Calculated properties

Mo3WS7Se in #156, under biaxial strain of +2% in the (0001) plane, other dimensions fixed; r2SCAN+rVV10 (remark: doubtful: the gap is so narrow that the bands may be inverted); electron effective mass: 0.58 m_e
HgCd2S2Se in #156, external pressure of 1 GPa; DFT-PBE; lattice constant a: 4.249 Å; lattice constant c: 20.80 Å; density: 5.806 g/cm³; mean distance to the nearest neighbour: 2.590 Å; shortest distance from Se to its first shell of neighbours: 2.638 Å; longest distance from Se to its first shell of neighbours: 2.673 Å
ScLiF4 in #166; DFT-r2SCAN; density: 3.217 g/cm³; mean distance to the nearest neighbour: 2.103 Å; lattice constant a: 3.675 Å; lattice constant c: 16.93 Å; mean distance from the Li site to its 8 nearest neighbours: 2.284 Å
AlGaO3 in #161, (0001) biaxial strain, ε = -3%; PBE+D3(BJ); hole mass (harmonic mean over directions): 1.391 m_e; energy relative to the unstrained cell: 29.10 meV/atom; mean in-plane stress, positive in tension: -16.81 GPa
In2SeS in #187; PET-OMat-S+D3(BJ) (machine-learned potential) (remark: without LO-TO splitting); highest zone-center phonon: 271 cm-1
CaLiSb in #129; PET-OMat-S+D3(BJ) (machine-learned potential); shear modulus (Hill average): 30.55 GPa; Young's modulus (Hill average): 73.32 GPa; elastic constant C11: 93.76 GPa; elastic constant C12: 14.33 GPa; elastic constant C13: 25.88 GPa; elastic constant C33: 54.10 GPa
tetragonal perovskite RuSrO3 in #140, (001) biaxial strain, ε = -3%; DFT-r2SCAN; lattice constant a: 5.359 Å; lattice constant c: 8.204 Å; density: 6.673 g/cm³; mean distance to the nearest neighbour: 2.080 Å; shortest distance from Sr to its first shell of neighbours: 2.525 Å; longest distance from Sr to its first shell of neighbours: 3.094 Å [measured: unstrained RuSrO3 (orthorhombic perovskite, Pnma): density 6518 kg/m³]
ZrHf3C2N2 in #12, (001) biaxial strain, ε = +2.4%; DFT-PBE; volume: 12.7 Å³/atom
Ni3PtSi4 in #38; DFT-PBEsol; lattice constant a: 3.342 Å; lattice constant b: 6.079 Å; lattice constant c: 9.523 Å; density: 8.302 g/cm³; mean distance to the nearest neighbour: 2.341 Å
ZnMn2Te3 in #164, under uniaxial strain of -1% in the [0001] direction; DFT-PBEsol; magnetic moment: 1.35 μB/atom
Pb3HfSn2O9 in Cmmm; MACE-MPA-0 (machine-learned potential); volume: 14.1 Å³/atom
Hg3SeTe2 in #119, keeping the Cd3SeTe2 lattice; MACE-MPA-0 (machine-learned potential); shear modulus (Hill average): 13.48 GPa; Young's modulus (Hill average): 36.25 GPa; elastic constant C11: 62.62 GPa; elastic constant C12: 21.47 GPa; elastic constant C13: 33.96 GPa; elastic constant C33: 47.16 GPa
Al2InGaTeSe3, sheet, +1% biaxial strain in its plane; DFT-PBE; calculated smallest direct gap: 1.943 eV
hcp Ru; BLYP; volume: 14.5 Å³/atom [measured: volume 13.55 Å³/atom (diffraction)]
AlTlLa2O6 in #123; PBEsol+D3; calculated smallest direct gap: 1.184 eV
Y2Fe5Ni5 in Amm2, +1% biaxial strain in the (001) plane; MACE-MPA-0 (machine-learned potential); energy relative to the unstrained cell: 2.016 meV/atom; mean in-plane stress, positive in tension: 2.218 GPa
Sr2HfRuO6 in C2/m, +1% biaxial strain in the (100) plane; DFT-PBEsol; density of states within about 0.2 eV of the Fermi level: 0.272 states/eV per atom; spin polarisation near the Fermi level: -94.06 %; largest spin moment on one atom: 1.384 μB; energy relative to the unstrained cell: 3.008 meV/atom; mean in-plane stress, positive in tension: 4.035 GPa
TiZrHfGeO8 in #82, under uniaxial strain of -0.75% in the [001] direction; DFT-PBEsol; energy relative to the unstrained cell: 0.587 meV/atom; uniaxial stress, positive in tension: -2.147 GPa
Sn2NiPt in #164; PET-OMat-S (machine-learned potential); lowest optical phonon at the zone centre (negative if imaginary): 113.6 cm⁻¹
NiCo2Cu in #187; PET-OMat-S (machine-learned potential); volume: 11.1 Å³/atom
beta-BeO, under biaxial strain of +2% in the (001) plane, other dimensions fixed; GW (G₀W₀@PBE); calculated smallest direct gap: 9.595 eV [measured: unstrained BeO (P63mc): band gap 10.6 eV]
MoHf4N5 in #166; DFT-PBEsol (remark: doubtful: it includes the strain energy of another functional's geometry); formation energy: -1.81 eV/atom
Ti2GeSi3 in C222; DFT-r2SCAN; density of states within about 0.4 eV of the Fermi level: 0.340 states/eV per atom
vacancy-ordered double perovskite SnRb2Br6 in #225; PBEsol+D3; formation energy: -1.64 eV/atom